* intermetallic IrSn₂ [No. 225]: PBE0 unit-cell parameter a 6.341 Å; vs experimental value: a = 6.34 Å (cF12)
* CaF2 [Fm-3m]: BLYP unit-cell parameter a 5.550 Å; vs experimental value: a = 5.462 Å (X-ray powder diffraction standard)
* perovskite KNiF₃ [No. 221]: PBE unit-cell parameter a 4.060 Å; vs experimental value: a = 4.012 Å
* Na₂O₂ (sodium oxide) [No. 189]: PBE unit-cell parameter a 6.282 Å, unit-cell edge length c 4.509 Å; vs experimental value: a = 6.208, c = 4.46 Å (diffraction)
* KNb₃O₈ (potassium niobium oxide) [No. 63]: BLYP unit-cell parameter a 3.838 Å, unit-cell edge length b 21.931 Å, unit-cell edge length c 9.191 Å; vs experimental value: a = 3.799, b = 21.16, c = 8.903 Å (diffraction, on the paper's own axes)
* alamosite (PbSiO₃): r2SCANh unit-cell parameter a 11.248 Å, unit-cell edge length b 7.048 Å, unit-cell edge length c 13.008 Å, interaxial angle β 119.84 degrees; vs experimental value: a = 11.195, b = 7.037 Å (single crystal, single-crystal X-ray diffraction, on the paper's own axes)
* galena (PbS) [Fm-3m]: revPBE+D3 unit-cell parameter a 5.916 Å; vs experimental value: a = 5.94 Å (295 K, synchrotron X-ray powder diffraction)
* B2 TiCo: HSE06+D3 unit-cell parameter a 2.963 Å; vs experimental value: a = 2.992 Å (X-ray diffraction)